Calculated properties

compound; symmetry; case; functional; remark; result; experiment
SnSi5C6; Cm; neutral Si vacancy (site 1 of 5), 36-atom cell, from the pure elements; LAK; doubtful: it includes the strain energy of another functional's geometry; E_f 7.16 eV; -
HfO2; Pca21; Zr substituting for Hf, 25% Zr; HSE06@PBE; -; "calculated largest Eg near the Fermi energy 6.019 eV; calculated occupied-unoccupied gap 6.019 eV"; undoped HfO2 (monoclinic, P21/c): band gap = 6.0 eV (approximate)
ilmenite NiTiO₃; -; (0001) face, 9.2 Å film; DFT-PBE; -; "avg. NN distance rNN 1.873 Å; height difference between the highest and lowest nuclei in the film 7.837 Å; closest atom–atom distance 1.836 Å"; -
Ni2Cu; I4/mmm; -; DFT-PBEsol; -; "DOS within ~0.2 eV of EF 1.387 states/eV per atom; avg. Fermi velocity vF 2.284 10⁵ m/s; spin polarization ratio near the Fermi energy -70.70 %; highest spin moment of any atom 0.510 μ_B"; -
orthorhombic InGa₄As₅; Imm2, #44; (100) face, 8.3 Å film; DFT-PBE; -; γ_surf 0.52 J/m2; -
monoclinic Hf₃C₂N; C2/m, #12; -; DFT-PBE; -; DOS within ~0.4 eV of EF 0.184 states/eV per atom; -
SnO; -; neutral Sn vacancy in a sheet, 36-atom cell, O-rich; SevenNet-l3i5 (machine-learned potential); -; E_f -1.09 eV; -
monoclinic Pd₂TeS₃; P2₁, #4; -; DFT-PBE; -; formation energy -0.14 eV per atom; -
cubic AlCl₃; Pm3̄m, #221; -; DFT-PBEsol; -; atomic volume 24.9 Å^3/atom; AlCl3 (C2/m): volume = 22.09 Å³/atom (diffraction)
ZnNi3O4; R-3m; neutral O vacancy (next to 4 Ni and 2 Zn), 32-atom cell, from the pure elements; DFT-PBEsol; -; E_f 2.85 eV; -
trigonal TaWMoN₃; P3m1, #156; -; DFT-PBE; -; "a 2.904 Å; c-axis length 8.627 Å"; -
trigonal W₂S₃Se; P3m1, #156; neutral W vacancy (next to 6 S), under +1% of biaxial strain in the (0001) plane, 24-atom cell, from the pure elements; PBE+rVV10L; doubtful: it includes the strain energy of another functional's geometry; E_f 6.15 eV; -
orthorhombic Al₃N₂P; Imm2, #44; -; LAK; -; calculated energy band gap 0.45 eV; -
monoclinic PtPdSe₂S₂; P2₁/c, #14; -; DFT-PBEsol; -; atomic volume 20.8 Å^3/atom; -
monoclinic NiPt; C2/m, #12; (100) face, 17.4 Å film; DFT-PBE; -; γ_surf 1.66 J/m2; -
WMo₂S₂Se₄; -; neutral W on the Se site (next to 1 Mo and 2 W) in a sheet, 27-atom cell; revPBE; -; "total magnetic moment per cell 2 μ_B; highest spin moment of any atom 1.069 μ_B"; -
MnP₂SnSeS₅; -; 2D slab; DFT-r2SCAN; doubtful; ionization energy 5.43 eV; -
cubic FeW₃; Fm3̄m, #225; -; DFT-PBE; -; magnetic moment 0.47 μB per atom; -
GeO2; P43212; -; PET-OMat-S (machine-learned potential); -; atomic volume 15.7 Å^3/atom; GeO2 (P42/mnm): volume = 9.22 Å³/atom (diffraction)
triclinic Fe₃Al₂Si₃; P1̄, #2; As-for-Si substitution (11-fold site), 1 in 12; DFT-PBEsol; -; "a 4.576 Å; length of lattice vector b 6.292 Å; c-axis length 7.424 Å; average distance from the impurity site to the 11 nearest atoms 2.549 Å; change in average atomic volume 0.986 %"; -
3C-SiC; F-43m; neutral H interstitial, 54-atom cell, C-rich; DFT (LDA); doubtful: it includes the strain energy of another functional's geometry; E_f 2.19 eV; -
zinc-blende CdS; F4̄3m, #216; (110) face, 6.2 Å film; HSE06@PBE; -; E_vac − E_CBM 3.83 eV; CdS (P63mc): electron affinity = 4.5 eV (n-type)
tetragonal GeS₂; P4₂/nmc, #137; 2D slab, 4 layers; DFT (LDA); -; cleavage energy 0.27 J/m2; -
trigonal TiSSe; P3m1, #156; -; PBE+D3(BJ); -; DOS within ~0.4 eV of EF 0.289 states/eV per atom; -